{"compound": "InKI2Br2", "space_group": "Cc, monoclinic", "method": "r²SCAN+rVV10", "volume [Å³ per atom]": 41.0}
{"compound": "barium palladium hydride (BaPd2H3)", "space_group": "Cmmm, orthorhombic", "method": "r2SCAN meta-GGA", "volume [Å³ per atom]": 15.3}
{"compound": "lithium beryllium fluoride (Li2BeF4)", "space_group": "I4/m, tetragonal", "method": "r²SCAN+rVV10", "volume [Å³ per atom]": 13.6, "measured": "Li2BeF4 (R-3): volume = 10.82 Å³/atom (diffraction)"}
{"compound": "scheelite-type WBaO4", "method": "HSE06 hybrid DFT", "volume [Å³ per atom]": 17.0}
{"compound": "NbIn", "space_group": "P4/nmm", "method": "r2SCAN meta-GGA", "volume [Å³ per atom]": 20.2}
{"compound": "calcium copper arsenide (CaCu4As2)", "space_group": "R-3m, rhombohedral", "method": "r²SCAN+rVV10", "volume [Å³ per atom]": 15.6}
{"compound": "lithium nickel silicide (Li2NiSi)", "space_group": "P6_3/mmc, hexagonal", "method": "DFT (PBEsol)", "volume [Å³ per atom]": 13.4}
{"compound": "SrMg2Ge2O7", "space_group": "Cmcm", "method": "r2SCAN meta-GGA", "volume [Å³ per atom]": 14.5}
{"compound": "potassium copper arsenide (KCu4As)", "space_group": "Cmcm, orthorhombic", "method": "r²SCAN+rVV10", "volume [Å³ per atom]": 16.8}
{"compound": "potassium molybdenum selenide (K2MoSe4)", "space_group": "P2_1/m, monoclinic", "method": "r²SCAN+rVV10", "volume [Å³ per atom]": 30.6}
{"compound": "BaBPO5", "space_group": "P3121", "method": "r2SCAN meta-GGA", "volume [Å³ per atom]": 12.9, "measured": "volume = 12.75 Å³/atom (diffraction)"}
{"compound": "lithium lead bromide (LiPb2Br5)", "space_group": "I4/mcm, tetragonal", "method": "r²SCAN+rVV10", "volume [Å³ per atom]": 32.6}
{"compound": "lanthanum zinc phosphide (LaZn2P2)", "space_group": "P-3m1, trigonal", "method": "r²SCAN+rVV10", "volume [Å³ per atom]": 19.8}
{"compound": "Na4SiO4", "space_group": "P-1, triclinic", "method": "r2SCAN meta-GGA", "volume [Å³ per atom]": 12.6, "measured": "volume = 12.71 Å³/atom (diffraction)"}
{"compound": "calcium nickel nitride (CaNiN)", "space_group": "P4/mmm, tetragonal", "method": "r²SCAN+rVV10", "volume [Å³ per atom]": 14.6, "measured": "CaNiN (P42/mmc): volume = 14.98 Å³/atom (diffraction)"}
{"compound": "praseodymium gallium antimonide (PrGaSb2)", "space_group": "C222_1, orthorhombic", "method": "r²SCAN+rVV10", "volume [Å³ per atom]": 26.9}